Crystal, Symmetry, Case, Theory, Remark, Result, measured
TaMoW3, "I4mm, no. 107", -, DFT-LDA, -, volume 15.7 Å³/atom, -
ScGaAlN3, "I4mm, no. 107", "+1.6% [001] uniaxial strain, lateral dimensions fixed", DFT (PBEsol), -, "energy relative to the unstrained cell 2.487 meV/atom; uniaxial stress, positive in tension 5.395 GPa", -
CaAgSiGe2, "I4mm, no. 107", -, DFT (PBEsol), -, "density of states within about 0.2 eV of the Fermi level 0.248 states/eV per atom; Drude plasma energy (mean over directions) 5.399 eV; Drude plasma energy (in the basal plane) 6.425 eV; Drude plasma energy (along c) 2.214 eV; resistivity times mean free path, ρλ (mean over directions) 18.56 10⁻¹⁶ Ω m²; resistivity times mean free path, ρλ (in the basal plane) 13.64 10⁻¹⁶ Ω m²", -
Au3VTe4, P-43m, -, hybrid DFT (HSE06), -, calculated smallest direct gap 1.242 eV, -
calcium oxide, -, -, DFT (PBEsol), without LO-TO splitting, highest zone-center phonon frequency 277 cm-1, highest zone-centre phonon = 311 cm⁻¹
ZrAuAl, "P-6m2, no. 187", -, GAM, -, lowest optical phonon at the zone centre (negative if imaginary) 95.74 cm⁻¹, -
Ga5As2Sb3, "I-4m2, no. 119", -, DFT (r2SCAN), without LO-TO splitting, highest zone-center phonon frequency 253 cm-1, -
AuSnBi, "F-43m, no. 216", -, PET-OMat-S (machine-learned potential), without LO-TO splitting, highest zone-center phonon frequency 91 cm-1, -
K2HgSiSe4, "I-42m, no. 121", -1.2% uniaxial strain parallel to [001], DFT (PBEsol), -, lowest optical phonon at the zone centre (negative if imaginary) 35.94 cm⁻¹; mean electronic relative permittivity 6.014; long-wavelength refractive index (mean over directions) 2.452; birefringence (extraordinary less ordinary index) 0.475, -
YScAl2N4, C2/m, -, DFT (PBEsol), without LO-TO splitting, highest zone-center phonon frequency 666 cm-1, -
Rb2Na2MgZn3As4, "Fmm2, no. 42", -, rev-vdW-DF2, doubtful: it includes the strain energy of another functional's geometry, formation energy -0.44 eV/atom, -
BaIrGe2, R-3m, -, OFR2, -, calculated band gap 0.00 eV, -
RbSc2Br7, "Cmmm, no. 65", -, hybrid DFT (HSE06), -, calculated band gap 2.99 eV, -
Nb2Mn3Sn, "R-3m, no. 166", -, mBEEF, -, net magnetic moment 0.96 μB/atom, -
lonsdaleite silicon, -, "+1% [0001] uniaxial strain, lateral dimensions fixed", PET-MAD-S 1.6 (machine-learned potential), -, lowest optical phonon at the zone centre (negative if imaginary) 122.4 cm⁻¹, -
Nb2SeS3, "Cm, no. 8", -, PET-MAD-S 1.6 (machine-learned potential), doubtful: it includes the strain energy of another functional's geometry, energy of mixing from NbSe2 and NbS2 in the R3m structure -2.312 meV/atom, -
lead telluride, "P63/mmc, no. 194", -, LAK, -, calculated band gap 0.63 eV, "PbTe (rock salt, Fm-3m): band gap = 0.19 eV (4 K, earlier experiment)"
Fr2CdH4, "I4/mmm, no. 139", [001]–[110] shear strain: +5.4%, PET-MAD-S 1.6+D3(BJ) (machine-learned potential), doubtful: it relaxed to a cell whose proportions differ from the given one's by over 8%; without LO-TO splitting, highest zone-center phonon frequency 1159 cm-1, -
RuNiCuAl3, "Amm2, no. 38", -, SG4, -, volume 13.0 Å³/atom, -
HfTiAg4Al2, "P-6m2, no. 187", with the lattice vectors of HfTiPd4Al2, r²SCAN+SOC, -, density of states within about 0.2 eV of the Fermi level 0.504 states/eV per atom, -
Sn4CdS3Se2, "I4mm, no. 107", -, DFT (PBEsol), -, density of states within about 0.2 eV of the Fermi level 0.080 states/eV per atom, -
SnGeSi6, "Pm, no. 6", -, DFT (r2SCAN), -, lattice constant a 6.524 Å; lattice constant b 3.943 Å; lattice constant c 6.851 Å; density 3.390 g/cm³; mean distance to the nearest neighbour 2.385 Å; β of the conventional cell 90.02 °, -
SrCu2GeS2Se2, C2, -, DFT (PBEsol), without LO-TO splitting, highest zone-center phonon frequency 385 cm-1, -
SrLa2Cu, "P4mm, no. 99", -, SG4, -, formation energy 0.05 eV/atom, -